According to DD-r2SCANH with spin-orbit coupling, AgCd2InSe4 (space group I-42m) has a theoretical band gap of 1.35 eV.
At the DD-r2SCANH with spin-orbit coupling level, CuIn<sub>5</sub>S<sub>8</sub> (space group #216) shows a theoretical band gap of 1.31 eV. In the lab, CuIn5S8 (alloy, Fd-3m) shows a band gap of 1.5 eV (optical gap).